{"compound": "Ta₂Se", "space_group": "#129", "method": "r²SCAN+rVV10", "volume [Å³/atom]": 18.9, "experiment": "volume 18.67 Å³/atom (diffraction)"}
{"compound": "Al₂MnCr₃", "space_group": "#123", "method": "Meep, on r²SCAN", "wire-grid extinction ratio at 248 nm [dB]": 26.7, "wire-grid transmittance at 248 nm [%]": 46}
{"compound": "Ga₄HgAs₄Se", "space_group": "#160", "system": "temperature: 300", "method": "Boltzmann equation in the hybrid HSE06", "mean lattice thermal conductivity at 300 K by the Boltzmann equation in HSE06 [W/(m K)]": 5.74, "lattice thermal conductivity in its worst direction at 300 K by the Boltzmann equation in HSE06 [W/(m K)]": 2.31, "ratio of the best direction's lattice thermal conductivity to the worst's at 300 K by the Boltzmann equation in HSE06": 3.23, "mean width of the phonons, as a share of their frequency, at 300 K by the Boltzmann equation in HSE06 [%]": 1.54, "share of the lattice thermal conductivity that is tunnelling between modes at 300 K by the Boltzmann equation in HSE06 [%]": 1.94}
{"compound": "InGeTe₃", "space_group": "#162", "method": "r²SCAN+rVV10", "lattice thermal conductivity along a at 300 K by the Boltzmann equation in r2SCAN [W/(m K)]": 2.26, "lattice thermal conductivity along b at 300 K by the Boltzmann equation in r2SCAN [W/(m K)]": 2.26, "lattice thermal conductivity along c at 300 K by the Boltzmann equation in r2SCAN [W/(m K)]": 0.77, "free path beyond which half of the heat is carried at 300 K by the Boltzmann equation in r2SCAN [nm]": 35.9, "mean lattice thermal conductivity with one isotope of each element at 300 K by the Boltzmann equation in r2SCAN [W/(m K)]": 1.78, "share of the heat-carrying phonons' scattering that is by four-phonon collisions at 300 K by the Boltzmann equation in r2SCAN [%]": 7.2, "experiment": "InGeTe3 (R-3): thermal conductivity 0.75 W/(m K) (polycrystal, 95% dense, 295 K, laser flash), thermal conductivity 0.78 W/(m K) (polycrystal, 295 K, laser flash with Dulong-Petit heat capacity)"}
{"compound": "SnBeAg₂Te₄", "space_group": "#121", "method": "r2SCAN", "volume [Å³/atom]": 30.4}
{"compound": "GaScMnS₄", "space_group": "#74", "method": "r2SCAN", "density [g/cm³]": 3.52, "energy above competing phases [meV/atom]": 43, "cohesive energy [eV/atom]": 4.49}
{"compound": "Sr4GaSi3", "space_group": "Pmm2", "method": "r2SCAN", "product of λ and the phonons' mean square energy in r2SCAN, with any correction for spin-orbit coupling [meV²]": 72, "logarithmic mean energy of the phonons that couple in r2SCAN, with any correction for spin-orbit coupling [meV]": 15.1}
{"compound": "Hf2TiO6", "space_group": "P42/mnm", "method": "r2SCAN", "volume [Å³/atom]": 11.8}
{"compound": "Ga₂BaSb₂O₇", "space_group": "#5", "method": "the Bethe-Salpeter equation for an X-ray absorption spectrum (on r²SCAN's bands)", "remark": "at one of O's 4 sites", "cross-section at the first peak of the O K edge by the Bethe-Salpeter equation [Mb]": 1.68}
{"compound": "potassium monophosphide", "space_group": "#19", "method": "perturbation theory (r²SCAN)", "electronic permittivity, as AMSET was given it": 5.7}
{"compound": "Mg3ZnO4", "space_group": "Pm-3m", "method": "fully quasi-harmonic phonons in HSE06 (with r²SCAN's k-mesh correction)", "mean linear thermal expansion at 300 K in the full quasi-harmonic approximation by HSE06 [10⁻⁶/K]": 12.3}
{"compound": "ZnFe", "space_group": "#123", "system": "(101) facet", "method": "r2SCAN", "surface energy [J/m2]": 1.74}
{"compound": "CuSn2As3", "space_group": "Cc", "method": "PBEsol", "shear modulus [GPa]": 28, "Young's modulus [GPa]": 73}
{"compound": "GaZn₂O₂N", "space_group": "#36", "method": "HSE06", "calculated least direct gap [eV]": 2.36, "calculated band gap with spin-orbit coupling [eV]": 2.36, "density [g/cm³]": 5.81, "energy above competing phases [meV/atom]": 5}
{"compound": "arsenopyrite-type RuSbTe", "system": "(001) facet", "method": "r²SCAN+rVV10", "work function [eV]": 4.94}
{"compound": "FeMgSiO₄", "space_group": "#62", "method": "harmonic phonons in HSE06 (with PBEsol+U's Born charges)", "root-mean-square displacement of Mg along one axis at 298 K by HSE06 [Å]": 0.077, "mean frequency of Mg's vibrations by HSE06 [cm⁻¹]": 323}
{"compound": "Sr2CaLa2Ti3O12", "space_group": "P1", "method": "r2SCAN", "lattice thermal conductivity in its best direction at 300 K by the Boltzmann equation in r2SCAN [W/(m K)]": 1.51}
{"compound": "Pt₃Ti₂", "space_group": "#63", "method": "r2SCAN", "bulk modulus [GPa]": 204}
{"compound": "RuNbO4", "space_group": "Cmmm", "method": "r2SCAN", "ratio of the second-greatest to the greatest of the three principal plasma energies": 0.96, "share of sunlight that a flat surface absorbs [%]": 70, "transmittance of daylight through a film 10 nm thick [%]": 57, "plasmonic quality −ε1/ε2 at 633 nm": 0.00, "reflectance at 633 nm [%]": 25, "contrast of the reflectance between polarisations at 633 nm [points]": 17}
{"compound": "ZnInAsTe", "space_group": "R3m", "method": "Boltzmann equation in r²SCAN+rVV10", "share of the lattice thermal conductivity that is tunnelling between modes at 300 K by the Boltzmann equation in r2SCAN [%]": 0.59, "ratio of the best direction's lattice thermal conductivity to the worst's at 300 K by the Boltzmann equation in r2SCAN": 1.24, "lattice thermal conductivity in its worst direction at 300 K by the Boltzmann equation in r2SCAN [W/(m K)]": 10.56, "mean width of the phonons, as a share of their frequency, at 300 K by the Boltzmann equation in r2SCAN [%]": 1.57, "mean lattice thermal conductivity in r2SCAN with dispersion forces at 300 K [W/(m K)]": 12.28}
{"compound": "AlFeMn", "space_group": "#164", "system": "no spin", "method": "r²SCAN+rVV10", "formation energy [eV/atom]": 0.16}
{"compound": "Ti₃N₂", "space_group": "#167", "system": "(101̄4) facet", "method": "PBEsol", "surface energy [J/m2]": 2.63}
{"compound": "RhLaS₃", "space_group": "#62", "method": "r²SCAN+rVV10", "shear modulus [GPa]": 49, "Young's modulus [GPa]": 127}
{"compound": "Hf₃BN₂", "space_group": "#71", "method": "the bands' velocities (r²SCAN, with PBEsol's spin-orbit correction)", "plasma energy in r2SCAN, with any correction for spin-orbit coupling [eV]": 5.26}
{"compound": "AIS", "space_group": "#33", "system": "temperature: 600, bands: hse06, carriers: electrons, doping: 19", "method": "perturbation theory (r²SCAN)", "electronic permittivity, as AMSET was given it": 6.4}
{"compound": "Sr2PbO4", "space_group": "Pbam", "method": "r2SCAN", "electronic permittivity": 4.25, "lowest optical vibration at Γ [cm⁻¹]": 69, "highest vibration at Γ, with the longitudinal shift [cm⁻¹]": 557, "lowest polar vibration [cm⁻¹]": 83, "static birefringence": 0.737}
{"compound": "Y₂BaSi₂O₇F₂", "space_group": "#2", "method": "r2SCAN", "bulk modulus [GPa]": 94}
{"compound": "Nb₃Ta₄", "space_group": "#166", "method": "r²SCAN+D4", "net magnetic moment [μB/atom]": 0.00}
{"compound": "WCaSrBaO₆", "space_group": "#8", "system": "(001) facet", "method": "r²SCAN+rVV10", "surface energy [J/m2]": 1.32}
{"compound": "Al₂Co₃Fe", "space_group": "#164", "system": "(0001) facet", "method": "r²SCAN+rVV10", "surface energy [J/m2]": 2.81}
{"compound": "Li₃AlMo₂O₁₄As₂", "space_group": "#2", "method": "r2SCAN", "shear modulus [GPa]": 48, "Young's modulus [GPa]": 122}
{"compound": "zinc tin nitride", "space_group": "#156", "method": "r2SCAN", "shear modulus [GPa]": 75, "Young's modulus [GPa]": 198}